Calculated properties

Within PBEsol+D3(BJ), Ba3P2S8 (P-3m1) is found to have a computed band gap of 1.5 eV.
The (10-10) surface of ScNi2Sb (P63/mmc) (7.2 Å film) was studied in EV93, where its computed band gap equals 0.0 eV.
RhRu₄Sc₅ (101) (P4/mmm, no. 123) (9.3 Å thin film) was studied in optB88-vdW, where its computed band gap equals 0.0 eV.
SrLa3MgIn3 (R3m) was studied in DFT-HSE06, where its computed band gap equals 0.0 eV.
Pt3Ni (I4/mmm) was studied in DFT-PBEsol, where its computed band gap equals 0.0 eV.
Within r²SCAN+rVV10, Ni3Sn (P63/mmc) is found to have a computed band gap of 0.0 eV. Experiment gives it a band gap of 0 eV (metallic, no gap).
Within HISS, L12 Pt₃Mg is found to have a computed band gap of 0.0 eV.
Within DFT-HSE06, AuRbBr₄ (001) (P2₁/c, no. 14) (8.7 Å thin film) is found to have a computed band gap of 2.6 eV.